First-principles data

GGA-PBEsol run on Au₃InSb₂ (I4/mmm, no. 139), shear strain of +5.4% between the [100] and [001] directions finished: N(E) within ~0.2 eV of E_F = 0.426 states/eV per atom, strain energy = 0.887 meV/atom, τ_shear = 0.229 GPa
r2SCAN meta-GGA run on PbSe₃Sn₂ (P-3m1, no. 164) finished: isotropic shear modulus μ (Hill approximation) = 31.08 GPa, Hill-averaged Young's modulus = 77.71 GPa, single-crystal elastic constant C11 = 90.77 GPa, single-crystal elastic constant C12 = 25.29 GPa, single-crystal elastic constant C13 = 39.02 GPa, single-crystal elastic constant C33 = 78.36 GPa
GGA-PBEsol run on MnOsSi₄ (P4/mmm, no. 123) finished: cell volume per atom = 13.6 A^3/atom
HSE06 hybrid DFT run on Mo8CrW (P-1) finished: E_f = 0.14 eV/atom
r2SCAN meta-GGA run on 3C-SiC (F-43m), +0.5% biaxial strain in the (110) plane finished: calculated band gap E_g = 1.67 eV; vs experimental value: unstrained SiC (cubic 3C zincblende, F-43m): band gap 2.4 eV
BEEF-vdW run on CrMoPd₈ (P4/m, no. 83) (remark: not the ground state) finished: N(E) within ~0.2 eV of E_F = 0.940 states/eV per atom, spin polarization P close to the Fermi level = 16.73 %, largest single-site spin moment (m_max) = 3.285 Bohr magnetons
SevenNet-l3i5 (machine-learned potential) run on EuAg2Zn2 (I4/mmm) finished: isotropic shear modulus μ (Hill approximation) = 12.91 GPa, Hill-averaged Young's modulus = 35.98 GPa, single-crystal elastic constant C11 = 61.40 GPa, single-crystal elastic constant C12 = 48.91 GPa, single-crystal elastic constant C13 = 54.20 GPa, single-crystal elastic constant C33 = 79.78 GPa
BLYP run on CoMn3Ni4 (P4/mmm), +0.8% uniaxial strain along [110] (remark: not the ground state) finished: net spin moment = 0.97 Bohr magnetons per atom